BLYP gives tetragonal Mg6AuZn (space group I4/mmm, no. 139) a DOS within ~0.2 eV of EF of 0.383 states/eV per atom.
LDA gives Ni2CuAl3 (space group Cmmm) a DOS within ~0.2 eV of EF of 0.269 states/eV per atom.
PBEsol gives tetragonal Y3PdCd2 (space group P4/mmm, no. 123) a DOS within ~0.2 eV of EF of 0.790 states/eV per atom, a shear modulus (VRH average) of 27.22 GPa, a modulus of elasticity (Hill average) of 72.65 GPa, a c11 of 99.67 GPa, a c12 of 64.07 GPa and a c13 of 61.22 GPa.
MS1 gives trigonal TiWSeTe3 (space group P3m1, no. 156) a DOS within ~0.2 eV of EF of 0.226 states/eV per atom.
TPSS predicts that tetragonal Zr2GaSb3 (space group P-4m2, no. 115) (strained +2.4% in shear between [100] and [001]) has a DOS within ~0.2 eV of EF of 0.373 states/eV per atom.
r2SCAN+D3(BJ) predicts that alpha-SnO (space group P4/nmm, no. 129) (uniaxial strain ∥ [110]: -3%) has a DOS within ~0.2 eV of EF of 0.042 states/eV per atom, a strain energy of 9.660 meV per atom and a σ_uniaxial (tensile > 0) of -6.061 GPa.
AM05 gives monoclinic Ta2MoCB2 (space group Pm, no. 6) a DOS within ~0.2 eV of EF of 0.365 states/eV per atom.
HSE06 gives tetragonal Ca2ZnSn (space group P4/mmm, no. 123) a DOS within ~0.2 eV of EF of 0.350 states/eV per atom, an average vF of 7.667 10⁵ m/s, a shear modulus (VRH average) of 23.21 GPa, a modulus of elasticity (Hill average) of 57.44 GPa, a c11 of 73.20 GPa and a c12 of 3.73 GPa.
LDA gives hexagonal WTiGe2 (space group P-6m2, no. 187) a DOS within ~0.2 eV of EF of 0.504 states/eV per atom and an average vF of 4.357 10⁵ m/s.
SCAN gives B1 CdSe (pressure: 2 GPa) (remark: doubtful: the average over energy may be far from the value at the Fermi level itself, and can even change the other way) a DOS within ~0.2 eV of EF of 0.206 states/eV per atom and an average vF of 3.424 10⁵ m/s.
When unstrained TaCo2Al (Fm-3m) is measured, the ordered moment is 0.75 μB (for Co). LDA predicts that L21 TaCo2Al ((001) plane strained biaxially by -2.25%) has a DOS within ~0.2 eV of EF of 0.928 states/eV per atom, an average vF of 2.282 10⁵ m/s, an electron spin polarization in an energy window around EF of 10.40 % and a highest spin moment of any atom of 0.419 Bohr magnetons.
AM05+SOC predicts that cubic Cu2Ag (space group Fd-3m, no. 227) (cell parameters taken from Cu2In) has a DOS within ~0.2 eV of EF of 0.338 states/eV per atom.
rSCAN gives tetragonal TiTaWAl (space group P4mm, no. 99) a DOS within ~0.2 eV of EF of 0.533 states/eV per atom and an average vF of 2.965 10⁵ m/s.
HSE06 predicts that SrPd2In (space group P63/mmc) (+1% uniaxial strain along [11-20], other dimensions held) has a DOS within ~0.2 eV of EF of 0.381 states/eV per atom, a strain energy of 1.019 meV per atom and a σ_uniaxial (tensile > 0) of 1.362 GPa.
MN12-L predicts that tetragonal NbRh2Al (space group P4/mmm, no. 123) (cell parameters taken from MoRh2Al) has a DOS within ~0.2 eV of EF of 0.481 states/eV per atom and an average vF of 6.451 10⁵ m/s.
vdW-DF-C09 predicts that HfPdGeSi (space group Pmn21) (on the lattice of TiPdGeSi) has a DOS within ~0.2 eV of EF of 0.365 states/eV per atom.